Computed values

compound, symmetry, system, method, calculated E_g (direct) [eV], experiment
AlTaO4, No. 13, "(001)-oriented surface, film thickness 9.8 Å", r²SCAN, 3.460, -
GaNbC2, No. 186, -, GGA-PBEsol, 0.896, -
antifluorite Na2Te, -, "(110)-oriented surface, film thickness 7.8 Å", HSE06@PBE, 2.733, -
2H-WS2, -, -, r²SCAN, 1.925, "smallest direct gap 2.0 eV (300 K, A exciton transition energy, exciton binding not added)"
Si3H, -, "sheet, Br substituted for the outermost H atoms", vdW-DF2, 1.722, -
monoclinic Sr2ZnWO6, -, -, PBE0@PBE, 5.852, -
ScGaO3, Pnma, "(001) surface, 10.0 Å film", HSEsol, 4.407, -
Cu4OS, P-43m, "(110) surface, 6.4 Å film", LDA, 0.962, -
GeSi2, No. 164, "(11-20)-oriented surface, H-capped slab of thickness 5.8 Å", HSE06@PBE, 2.114, -
epsilon-GaSe, -, -, PBEsol+D3(BJ), 0.652, "smallest direct gap 2.13 eV (ε, single crystal, 4.2 K, magneto-optical absorption)"
SnBiSbTe4, No. 160, -, r²SCAN+rVV10, 0.396, -
rhombohedral GeSe, -, -, r²SCAN, 0.512, "GeSe (Pnma): smallest direct gap 1.15 eV (single crystal, room-temperature absorption)"